DFT results

1. CuGeO3, sheet: r2SCAN largest single-site spin moment (m_max) 0.688 μB
2. Sr4RuFe3O12 (P4/mmm), neutral native oxygen interstitial (O_{i}), 40-atom cell: PBEsol (remark: doubtful) largest single-site spin moment (m_max) 2.944 μB
3. Mn3N2, (101)-oriented slab, about 11 Å thick, with Co for the outermost Mn: HSE03 largest single-site spin moment (m_max) 3.390 μB
4. RbAg2FeV2O8 (P-3): r²SCAN+rVV10 (remark: not the ground state) largest single-site spin moment (m_max) 4.051 μB; vs experiment: ordered moment = 3.3 μB (for Fe, 1.5 K, neutron powder diffraction)